First-principles data

| crystal | symmetry | case | theory | remark | transverse speed of sound in a polycrystal [km/s] | elastic Debye temperature [K] | measured |
|---|---|---|---|---|---|---|---|
| Ni<sub>6</sub>VGe<sub>6</sub> | P6/mmm | cell parameters taken from HfNi<sub>6</sub>Ge<sub>6</sub> | r2SCAN | - | 2.927 | 411.2 | - |
| CuPdAu7 | P-31c | - | EAM (force field) | - | 1.365 | 182.0 | - |
| BeCu2GeS4 | Aem2 | - | SevenNet-0 (machine-learned potential) | - | 2.664 | 341.9 | - |
| Na<sub>3</sub>BrI<sub>2</sub> | Cm | P1-ordered | PET-OMat-S (machine-learned potential) | - | 0.896 | 86.68 | - |
| ordered Hf<sub>0.75</sub>Zr<sub>0.25</sub>O<sub>2</sub> | P-1 | - | SevenNet-0+D3(BJ) (machine-learned potential) | - | 2.832 | 437.9 | - |
| CdMg<sub>2</sub>CaTe<sub>3</sub>Se | P1 | - | PET-OMat-S (machine-learned potential) | - | 1.725 | 185.0 | - |
| ordered HgS<sub>0.25</sub>Se<sub>0.25</sub>Te<sub>0.5</sub> | Ama2 | - | Stillinger-Weber (force field) | - | 1.429 | 154.0 | - |
| ordered CdSe<sub>0.125</sub>Te<sub>0.875</sub> | Pmm2 | - | r2SCAN | - | 1.586 | 163.1 | - |
| PbFe<sub>5</sub> | P4/mmm | - | PBEsol | - | 2.087 | 294.0 | - |
| C₄CrSiTi₂ | No. 156 | - | r2SCAN | - | 4.288 | 627.3 | - |
| MoZnBa<sub>2</sub>O<sub>6</sub> | Fm-3m | - | PBEsol | doubtful | 3.064 | 432.4 | - |
| RuTi<sub>6</sub>TeSe | P-62c | - | PET-OMat-S (machine-learned potential) | - | 2.744 | 355.4 | - |
| TlLaS<sub>2</sub> | Imma | - | MACE-MPA-0 (machine-learned potential) | - | 1.754 | 191.8 | - |
| CuYTe<sub>2</sub> | C2/m | - | r2SCAN | - | 1.858 | 203.5 | - |
| CdCu<sub>2</sub>SiS<sub>3</sub>Se | Cm | - | r2SCAN | - | 2.534 | 312.3 | - |
| ordered AgIn<sub>0.5</sub>Ga<sub>0.5</sub>O<sub>2</sub> | P312 | - | MACE-MPA-0 (machine-learned potential) | - | 2.429 | 337.5 | - |
| MnSi | Pm-3m | - | r2SCAN | doubtful | 4.452 | 673.2 | MnSi (B20, P213): Debye temperature = 534 K (polycrystal, calorimetric, zero field, 2-18 K fit including magnetic spin-wave term, relaxation calorimetry) |
| ordered MgHf<sub>0.5</sub>Zr<sub>0.5</sub>N<sub>2</sub> | P2/m | - | r2SCAN | - | 4.495 | 658.4 | - |
| NiFe<sub>2</sub>Mn<sub>3</sub> | P3m1 | - | PBEsol | - | 4.032 | 613.3 | - |
| Pt<sub>3</sub>CoSr<sub>2</sub>Si<sub>4</sub> | P-4m2 | - | PBEsol | - | 2.448 | 314.3 | - |
| NiTiGe | P-6m2 | cell parameters taken from TiIrGe | r2SCAN | - | 3.008 | 404.1 | - |
| CuInSe2 | Ima2 | Ima2 order | PBEsol | - | 1.918 | 222.3 | CuInSe2 (I-42d): transverse speed of sound = 1.982 km/s (polycrystal, 295 K, ultrasonic pulse-echo), Debye temperature = 243.7 K (polycrystal, from elastic constants, pulse-echo overlap sound velocities) |
| Co<sub>3</sub>FeSc<sub>2</sub> | R-3m | - | LDA | doubtful | 3.216 | 462.3 | - |
| Fe<sub>4</sub>LaCaGe<sub>4</sub> | P4/mmm | - | PBEsol | - | 2.719 | 356.2 | - |
| BiCu<sub>2</sub>YO<sub>2</sub>Se<sub>2</sub> | Cm | - | SevenNet-0 (machine-learned potential) | - | 1.788 | 232.6 | - |
| SO2 | P42/mnm | - | rev-vdW-DF2 | - | 3.649 | 559.6 | - |
| Cu<sub>2</sub>LaAsP | Cmmm | - | PET-OMat-S (machine-learned potential) | - | 2.237 | 285.1 | - |
| CdMg3O4 | Pmm2 | - | PBEsol | - | 3.055 | 436.7 | - |
| Ni<sub>3</sub>GeSe<sub>4</sub> | Pc | - | MACE-MPA-0 (machine-learned potential) | - | 1.541 | 192.2 | - |
| Cu<sub>2</sub>AgNi | P2/m | - | PBEsol | - | 2.368 | 341.9 | - |
| Pt<sub>9</sub>FeW<sub>2</sub> | P4/mmm | - | r2SCAN | - | 2.133 | 288.6 | - |
| Zr3VCN3 | P4/mmm | - | PBEsol | not the ground state | 4.969 | 729.8 | - |